ScIn<sub>3</sub>O<sub>6</sub> (R3), in the unit cell of In<sub>3</sub>AlO<sub>6</sub> by PBE => mean nearest-neighbour (NN) spacing 2.071 Å, average Sc-site bond length (6 nearest neighbors) 2.098 Å
příbramite (CuSbSe2) (Pnma), +3% biaxial strain in the (001) plane by PBE => cell volume per atom 25.3 Å^3/atom
GeBi<sub>2</sub>Ga<sub>2</sub>Se<sub>7</sub> (P-3m1) by rVV10 => theoretical density 6.323 g/cm3, mean nearest-neighbour (NN) spacing 2.788 Å, unit cell dimension a 4.018 Å, lattice parameter c 22.22 Å, average distance from the Se site to the atoms in its nearest-neighbour shell 2.868 Å
ordered AlP<sub>0.8</sub>As<sub>0.2</sub> (I-4) by PBEsol (remark: without LO-TO splitting) => highest Γ-point phonon frequency 430 cm^-1
AlGa<sub>3</sub>InSb<sub>5</sub> (Imm2), -2.4% equibiaxial strain in (001) by PBE => unit cell dimension a 4.361 Å, lattice parameter b 4.363 Å, lattice parameter c 32.06 Å, theoretical density 5.225 g/cm3, mean nearest-neighbour (NN) spacing 2.692 Å, smallest first-neighbour distance of indium 2.814 Å
Zr<sub>2</sub>LaNaO<sub>6</sub> (P4/mmm), in the unit cell of NaLaTi<sub>2</sub>O<sub>6</sub> by r2SCAN => electron effective mass m* 0.54 m_e
CsCl-type SiRu (Pm-3m) by optB88-vdW (remark: doubtful) => density of states N(E) averaged over approximately E<sub>F</sub> ± 0.2 eV 0.123 states/eV per atom
1T-CrSe<sub>2</sub>, +3% equibiaxial strain in (0001) by r2SCAN => density of states N(E) averaged over approximately E<sub>F</sub> ± 0.2 eV 0.512 states/eV per atom, average Fermi velocity 4.701 10⁵ m/s, degree of spin polarisation around E<sub>F</sub> 46.57 %, highest spin magnetic moment among all atomic sites 2.906 Bohr magnetons
VNBr (Cmmm), on the lattice of NbNBr by PBE => density of states N(E) averaged over approximately E<sub>F</sub> ± 0.2 eV 0.463 states/eV per atom, degree of spin polarisation around E<sub>F</sub> 66.30 %, highest spin magnetic moment among all atomic sites 1.277 Bohr magnetons
Mn<sub>2</sub>BaSrO<sub>5</sub> (Pmmm) by revPBE => density of states N(E) averaged over approximately E<sub>F</sub> ± 0.2 eV 0.134 states/eV per atom, degree of spin polarisation around E<sub>F</sub> 35.89 %, highest spin magnetic moment among all atomic sites 3.193 Bohr magnetons
PdLi<sub>2</sub>I<sub>6</sub> (I4/mmm) by PBE => unit cell dimension a 8.641 Å, lattice parameter c 8.803 Å, theoretical density 4.455 g/cm3, mean nearest-neighbour (NN) spacing 2.972 Å, smallest first-neighbour distance of iodine 2.671 Å
beta-V<sub>2</sub>Mn<sub>2</sub>O<sub>7</sub>, +2% equibiaxial strain in (100) by r2SCAN => cell volume per atom 12.7 Å^3/atom; vs experimental value: unstrained V2Mn2O7 (C2/m): volume = 12.85 Å³/atom (diffraction)
Cd<sub>8</sub>SSe<sub>4</sub>Te<sub>3</sub> (P3m1), -0.5% equibiaxial strain in (0001) by PBE (remark: doubtful: the gap is so narrow that the bands may be crossed or inverted) => calculated direct gap E<sub>g</sub>,dir 0.019 eV
CuMo (R-3m), in the unit cell of NbCu by r2SCAN => density of states N(E) averaged over approximately E<sub>F</sub> ± 0.2 eV 0.766 states/eV per atom, average Fermi velocity 5.605 10⁵ m/s
α-MoB<sub>2</sub> by r2SCAN => density of states N(E) averaged over approximately E<sub>F</sub> ± 0.2 eV 0.477 states/eV per atom, average Fermi velocity 6.705 10⁵ m/s, Voigt–Reuss–Hill shear modulus 169.7 GPa, E<sub>VRH</sub> 431.3 GPa, C11 623.3 GPa, C12 131.5 GPa; vs experimental value: MoB2 (phase not stated): Young's modulus = 569 GPa
Ga<sub>2</sub>InYN<sub>4</sub> (R3m) by WC => calculated direct gap E<sub>g</sub>,dir 1.331 eV
W5Mo2N7 (P-6m2), -1% uniaxial strain along [0001] by r2SCAN => density of states N(E) averaged over approximately E<sub>F</sub> ± 0.4 eV 0.511 states/eV per atom, strain-induced change in total energy 1.586 meV atom⁻¹, uniaxial stress (+ tensile, − compressive) -5.179 GPa
Al3PAs2 (I-4m2), +1.2% uniaxial strain along [001] by PBE => cell volume per atom 22.7 Å^3/atom
WMoP2I2 (Pmc21, #26), -1.5% isotropic strain within the (010) plane by r2SCAN+D3(BJ) => density of states N(E) averaged over approximately E<sub>F</sub> ± 0.4 eV 0.563 states/eV per atom, strain-induced change in total energy 6.746 meV atom⁻¹, average of the two in-plane principal stresses (tension taken as positive) -3.017 GPa
VMnO<sub>4</sub> (Cmmm) by PBE => net magnetic moment μ 0.62 μB per atom
WHfO<sub>5</sub> (Pmn2<sub>1</sub>), -1% equibiaxial strain in (010) by LDA => unit cell dimension a 3.773 Å, lattice parameter b 3.891 Å, lattice parameter c 12.99 Å, theoretical density 7.699 g/cm3, mean nearest-neighbour (NN) spacing 1.879 Å, smallest first-neighbour distance of tungsten 1.775 Å
GaBNAs (P-6m2) by PBE+D3(BJ) => formation energy 0.20 eV per atom
PbF<sub>4</sub> (I4/mmm), at p = 2 GPa by vdW-DF-cx => cell volume per atom 14.4 Å^3/atom; vs experimental value: PbF4 (I4/mmm) at ambient pressure: volume = 14.48 Å³/atom (diffraction)
Al<sub>8</sub>P<sub>3</sub>As<sub>2</sub>Sb<sub>3</sub> (P3m1), in the unit cell of Ga<sub>8</sub>P<sub>3</sub>As<sub>2</sub>Sb<sub>3</sub> by PBE => mean nearest-neighbour (NN) spacing 2.485 Å, average Al-site bond length (4 nearest neighbors) 2.533 Å
In<sub>4</sub>Sb<sub>3</sub>N (P-43m) by r2SCAN => cell volume per atom 29.2 Å^3/atom
AlGa<sub>5</sub>P<sub>3</sub>As<sub>3</sub> (Pmm2), +2% strain along [001], no Poisson relaxation by PBEsol => mean nearest-neighbour (NN) spacing 2.414 Å, smallest first-neighbour distance of gallium 2.388 Å, longest Ga bond length in the first coordination shell 2.452 Å
MgSiN<sub>2</sub> (P3m1) by HSEsol => calculated E<sub>g</sub> 2.69 eV; vs experimental value: MgSiN2 (Pna21): band gap = 5.6 eV (X-ray emission and absorption)
PtPdCo<sub>2</sub> (P2<sub>1</sub>/m) by r2SCAN => density of states N(E) averaged over approximately E<sub>F</sub> ± 0.2 eV 0.898 states/eV per atom, degree of spin polarisation around E<sub>F</sub> -70.02 %, highest spin magnetic moment among all atomic sites 2.068 Bohr magnetons
Nb<sub>2</sub>VTaO<sub>10</sub> (Cm), at p = 2.5 GPa by PET-MAD-S 1.6 (machine-learned potential) => cell volume per atom 13.0 Å^3/atom
Ge4SSe3 (P21) by rev-vdW-DF2 => calculated E<sub>g</sub> 0.76 eV; vs experimental value: GeS0.25Se0.75 (alloy, Pnma): band gap = 1.27 eV (nanostructure, diffuse reflectance)
TaScBa<sub>2</sub>O<sub>6</sub> (P4/mmm) by PBE (remark: doubtful) => electron effective mass m* 0.45 m_e
AlIn<sub>2</sub>AsSb<sub>2</sub> (F222), -1.5% equibiaxial strain in (001) by PBEsol => longest Al bond length in the first coordination shell 3.032 Å, strain perpendicular to the (001) plane 1.201 %